Computed values

HSE06 predicts that Ag2MnGeTe4 (space group I-42m) has a calculated least direct gap of 0.76 eV.
HSE06 predicts that SbP2O7 (space group P2_1) has a calculated least direct gap of 1.33 eV and a calculated band gap with spin-orbit coupling of 1.18 eV.
HSE06 gives Cu8SiSe6 (space group Pmn2_1) a calculated least direct gap of 1.29 eV and a calculated band gap with spin-orbit coupling of 1.28 eV. In experiments on Cu8SiSe6 (phase matching PDF 00-039-1200, Pmn21), the band gap is 1.33 eV (film, photoluminescence).
r2SCAN+rVV10 predicts that TlIn2Br3 (space group P21/m) has a calculated least direct gap of 1.94 eV and a calculated band gap with spin-orbit coupling of 1.70 eV.
r²SCAN predicts that La3AuGeS7 (space group P6_3) has a calculated least direct gap of 2.14 eV and a calculated band gap with spin-orbit coupling of 2.01 eV.
HSE06 gives RbLiSnSb2 (space group I-4m2) a calculated least direct gap of 0.23 eV and a calculated band gap with spin-orbit coupling of 0.00 eV.
HSE06 predicts that PO2F (space group P212121) has a calculated least direct gap of 7.79 eV and a calculated band gap with spin-orbit coupling of 7.71 eV.
r2SCAN+rVV10 gives Fr2PuI6 (space group Fm-3m) a calculated least direct gap of 0.66 eV and a calculated band gap with spin-orbit coupling of 0.52 eV.
HSE06 gives C4H2CdN2O2 (space group C2/c) a calculated least direct gap of 3.14 eV and a calculated band gap with spin-orbit coupling of 3.12 eV.
HSE06 gives NdCoH6 (space group R-3m) (remark: 4f levels left out) a calculated least direct gap of 3.49 eV.
HSE06 predicts that La2PtO4 (space group I4/mmm) has a calculated least direct gap of 2.28 eV, a calculated band gap with spin-orbit coupling of 0.62 eV and a calculated least direct gap with spin-orbit coupling of 2.34 eV.
HSE06 predicts that NH4LiBeF4 (space group Pna2_1) has a calculated least direct gap of 9.10 eV and a calculated band gap with spin-orbit coupling of 9.10 eV.